| Compound | Symmetry | Case | Functional | Remark | E_vac − E_VBM [eV] | measured |
|---|---|---|---|---|---|---|
| tetragonal GaSc3N4(100) surface | No. 139 | 6.7 Å thick film | DFT (LDA) | - | 4.28 | - |
| trigonal AlGaInAs3(11-20) surface | No. 156 | 8.2 Å thick film | PBE+D3(BJ) | - | 4.95 | - |
| zinc-blende InSb(110) surface | No. 216 | 7.0 Å thick film | DFT-HSE06 | - | 4.97 | ionisation energy = 4.77 eV (single crystal, (110) face, photoelectric threshold) |
| trigonal ZrSSe | No. 164 | freestanding sheet, 4-layer | PBE+D3(BJ) | - | 5.74 | - |
| hexagonal BiNa3(0001) surface | No. 194 | 4.8 Å thick film | DFT-HSE06 | - | 2.98 | - |
| Ruddlesden-Popper PbBa2O4(001) surface | - | 13.3 Å thick film | PBE+D3(BJ) | - | 3.99 | - |
| monoclinic Sb4S3Se3 | No. 10 | freestanding sheet, 3-layer | r²SCAN+D3(BJ) | - | 5.41 | - |
| beta-GaSe | P63/mmc | sheet, 1 layer | PBE+D3(BJ) | - | 5.82 | GaSe (phase not stated): ionisation energy = 5.4 eV |
| rock-salt RbF(001) surface | No. 225 | 17.2 Å thick film | HSE06@PBE | - | 7.46 | - |
| rhombohedral GeSe | R3m | sheet, 2 layers | DFT-PBEsol | doubtful | 5.52 | GeSe (orthorhombic (GeS-type, Pnma)): ionisation energy = 5.47 eV (photoemission) |
| chalcopyrite ZnGeP2 | I-42d | (110) surface, 3.8 Å film | PBE0@PBE | - | 6.52 | - |
| GaAl2P3 | P3m1 | (11-20) surface, 7.7 Å film | PBE0@PBE | - | 6.43 | - |